First-principles data

Crystal & Space group & Method & Result & observed \\
\hline
Cr2F5 & P-1 & r²SCAN+U & maximum magnetic moment on an individual atom 2.91 μB; magnetization 0.00 T; min(E_non-FM) − E_FM -74.1 meV per magnetic atom & Cr2F5 (C2/c): ordered moment = 2.66 μB (for Cr, 2 K, neutron powder diffraction) \\
ZrLi₄S₄ & C2/m & r2SCAN meta-GGA & average volume per atom 19.2 Å^3/atom & - \\
LiVCl3 & R3c & r2SCAN meta-GGA & total magnetic moment per atom 0.60 μB/atom & - \\
SBr₄ & Fdd2 & HSE06 hybrid DFT & theoretical minimum vertical gap between the valence and conduction bands 2.00 eV & - \\
CuSr₂H₆ & I4/mmm & r2SCAN meta-GGA & total magnetic moment per atom 0.00 μB/atom & - \\
Cr₂CaO₆ & C2/c & r²SCAN+rVV10 & mass density 4.00 g/cm3; decomposition energy ΔE_d (compound minus competing phases) 189 meV/atom; energy of cohesion 5.25 eV per atom & - \\
VFeO₃ & Pna2₁ & r2SCAN meta-GGA & total magnetic moment per atom 0.00 μB/atom & VFeO3 (phase not stated): saturation moment per atom = 0.03 μB (4.2 K, at 11 kG, weak net moment, vibrating coil magnetometer) \\
W₂CsCl₇ & P4₂/mmc & r²SCAN+U+rVV10 & mass density 4.87 g/cm3; decomposition energy ΔE_d (compound minus competing phases) 66 meV/atom & - \\
Na2MnI4 & I-42m & r2SCAN meta-GGA & ΔH_f -1.14 eV per atom & - \\
MoLu₃Sm₃Te₂ & P-62m & DFT (PBEsol) & average volume per atom 26.4 Å^3/atom & - \\
SiNH₅I₂ & Pmn2₁ & PBE+D3 & average volume per atom 19.4 Å^3/atom & - \\
ScYO₃ & Ibca & HSE06 hybrid DFT & theoretical minimum vertical gap between the valence and conduction bands 5.64 eV & - \\